First-principles data

CsCl-type IrAl
functional: r²SCAN+rVV10
unit-cell parameter a: 2.986 Å
observed: a = 2.987 Å

scheelite-type BaWO4 (space group I41/a)
functional: optB88-vdW
ΔHf: -2.92 eV per atom
observed: formation enthalpy -407 kcal/mol, or -2.94 eV/atom (298 K)

anatase (titanium dioxide)
functional: r2SCAN meta-GGA
remark: the highest of several in any direction
ωLO(Γ): 860 1/cm

L21 Pd2HfAl
functional: HSEsol
unit-cell parameter a: 6.343 Å
observed: a = 6.373 Å (polycrystal, powder X-ray diffraction)

cubic boron arsenide
functional: HSE06 hybrid DFT
theoretical Eg^dir: 4.13 eV
observed: smallest direct gap 4.12 eV (zinc blende, 300 K, spectroscopic ellipsometry)

marcasite-type OsAs2, using the r²SCAN-relaxed structure
functional: r²SCAN with independent particles and HSE06's gap, where absorption reaches 1 per μm
remark: by direct transitions alone, 0.32 eV above the indirect gap
theoretical optical gap: 1.60 eV
observed: optical gap 0.9 eV (298 K, diffuse reflectance)

magnesium oxide
functional: r²SCAN0
K0: 178 GPa
observed: bulk modulus 160 GPa (cubic)

hexagonal Fe2BP3O12 (space group #176)
functional: r2SCAN meta-GGA
mean atomic volume: 11.6 Å^3/atom
observed: volume 11.52 Å³/atom (293 K, diffraction)

chalcopyrite silver aluminum sulfide (space group #122)
functional: vdW-DF2
ΔHf: -0.97 eV per atom

monoclinic Pb2NbO2(SeO3)2Cl (space group #4)
functional: HSE06+D3
theoretical band-gap energy: 3.61 eV
observed: Pb2NbO2(SeO3)2Cl (monoclinic): band gap 3.67 eV

orthorhombic lanthanum tritelluride (space group #63)
functional: r²SCAN+D4
unit-cell parameter a: 4.402 Å
b-axis length: 26.785 Å
c: 4.425 Å
observed: a = 4.405, c = 4.42 Å (on the paper's own axes)

orthorhombic terbium orthoferrite (space group #62), at the r2SCAN-D3 optimized geometry
functional: HSE06 hybrid DFT
remark: on the structure from r²SCAN+D3
ion-clamped dielectric constant: 5.01
observed: electronic permittivity 4.79 (orthorhombic perovskite, single crystal, along b, 300 K, infrared reflectivity fit)

orthorhombic iron orthosilicate (space group #62)
functional: PBE0
C33: 268 GPa
C44: 43.7 GPa
C66: 19.1 GPa

orthorhombic CsHoZnTe3 (space group #63), cell and ions relaxed in r2SCAN+rVV10
functional: HSE06 hybrid DFT
remark: 4f levels left out
theoretical band-gap energy: 2.07 eV
observed: band gap 2.12 eV (approximate value)

orthorhombic Zn4Si2O7(OH)2·H2O (space group #44)
functional: revPBE+D3
unit-cell parameter a: 8.466 Å
b-axis length: 10.823 Å
c: 5.124 Å
observed: a = 8.37, b = 10.722, c = 5.118 Å (orthorhombic hemimorphite, single crystal, single-crystal X-ray diffraction, on the paper's own axes)

A15 trichromium silicide
functional: OFR2
K0: 269 GPa